Computed values

When cubic La3Sn (space group Pm-3n, no. 223) is calculated with DFT-r2SCAN (remark: the magnetic order is undecided), the net magnetic moment μ is 0.3 μB per atom.
When orthorhombic Ta2CuB2 (space group Cmmm, no. 65) is calculated with DFT-r2SCAN, the net magnetic moment μ is 0.0 μB per atom.
We ran r2SCAN+rVV10 on tetragonal BaMn4As2Te2 (space group I4/mmm, no. 139) and found that its net magnetic moment μ is 0.0 μB per atom.
When cubic Mn22CoB6 (space group Fm-3m, no. 225) is calculated with DFT-r2SCAN, the net magnetic moment μ is 0.3 μB per atom.
We ran DFT-r2SCAN on tetragonal Mg3CdPb2 (space group P-4m2, no. 115) and found that its net magnetic moment μ is 0.0 μB per atom.
When trigonal Mg4In14Sb17 (space group P3m1, no. 156) is calculated with r2SCAN+rVV10, the net magnetic moment μ is 0.0 μB per atom.
When tetragonal Li2BeCl4 (space group I-42d, no. 122) is calculated with DFT-r2SCAN, the net magnetic moment μ is 0.0 μB per atom.
We ran r2SCAN+U on YCrSbO6 (space group Cc) and found that its net magnetic moment μ is 0.2 μB per atom.
When monoclinic TiGeRuO6 (space group P21/c, no. 14) is calculated with DFT-r2SCAN, the net magnetic moment μ is 0.0 μB per atom.
When monoclinic Ir2WTe6 (space group P21/m, no. 11) is calculated with r2SCAN+rVV10, the net magnetic moment μ is 0.0 μB per atom.
When GeSe2 (space group Pmc21) is calculated with r2SCAN+rVV10, the net magnetic moment μ is 0.0 μB per atom.
We ran r2SCAN+rVV10 on monoclinic MoS (molybdenum monosulfide) (space group Cm, no. 8) and found that its net magnetic moment μ is 0.0 μB per atom.
When orthorhombic CuF2·2H2O (space group Pna21, no. 33) is calculated with DFT-r2SCAN, the net magnetic moment μ is 0.0 μB per atom.
We ran DFT-r2SCAN on rhombohedral Mn2Co4AlSi (space group R-3m, no. 166) and found that its net magnetic moment μ is 1.1 μB per atom.
We ran r2SCAN+U on CrOF (space group Pmn21) and found that its net magnetic moment μ is 0.0 μB per atom.
We ran DFT-r2SCAN on MnCoGe2 (space group P63/mmc) and found that its net magnetic moment μ is 0.0 μB per atom.
We ran r2SCAN+rVV10 on trigonal KAl2IrO6 (space group P312, no. 149) (remark: the magnetic order is undecided) and found that its net magnetic moment μ is 0.2 μB per atom.
When rhombohedral HfZr2C (space group R3m, no. 160) is calculated with DFT-r2SCAN, the net magnetic moment μ is 0.0 μB per atom.
We ran DFT-HSE06 on CuFeO2 (space group I-4m2) and found that its net magnetic moment μ is 0.0 μB per atom. Experiment gives CuFeO2 (delafossite, rhombohedral, R-3m) a saturation moment per atom of 1.25 μB (powder, in a saturating field, 8 K, pulsed-field magnetization).
We ran r2SCAN+rVV10 on orthorhombic SnSb2O7 (space group Pnna, no. 52) and found that its net magnetic moment μ is 0.0 μB per atom.
We ran r2SCAN+U+rVV10 on monoclinic Li7CdMn6S7Br7 (space group P2/m, no. 10) and found that its net magnetic moment μ is 0.0 μB per atom.
We ran DFT-r2SCAN on Sr3Tm2Si5 (space group Immm) (remark: 4f moments left out) and found that its net magnetic moment μ is 0.0 μB per atom.
We ran r2SCAN+rVV10 on zinc-blende cadmium(II) oxide and found that its net magnetic moment μ is 0.0 μB per atom.
We ran r2SCAN+U+rVV10 on Co3O2(TeO3) (space group P-1) and found that its net magnetic moment μ is 0.2 μB per atom.
When monoclinic NbV2O6 (space group P21/c, no. 14) is calculated with r2SCAN+U (remark: the magnetic order is undecided), the net magnetic moment μ is 0.3 μB per atom.
We ran r2SCAN+rVV10 on cubic Th3SbAs3 (space group P213, no. 198) and found that its net magnetic moment μ is 0.0 μB per atom.
We ran DFT-r2SCAN on orthorhombic SrMg2Ge (space group Pnma, no. 62) and found that its net magnetic moment μ is 0.0 μB per atom.
We ran r2SCAN+rVV10 on SnGe2Sb (space group P-3m1) and found that its net magnetic moment μ is 0.0 μB per atom.
We ran DFT-r2SCAN on triclinic Ca2Ge2O6(O2) (space group P1, no. 1) (remark: the magnetic order is undecided) and found that its net magnetic moment μ is 0.0 μB per atom.
When NdTh2Sb3Te (space group Cc) is calculated with r2SCAN+rVV10 (remark: 4f moments left out), the net magnetic moment μ is 0.0 μB per atom.
We ran DFT-r2SCAN on triclinic Sr7Ga4HfTa4O24 (space group P1, no. 1) and found that its net magnetic moment μ is 0.0 μB per atom.
We ran DFT-HSE06 on vanadium dioxide(B) (remark: the magnetic order is undecided) and found that its net magnetic moment μ is 0.0 μB per atom.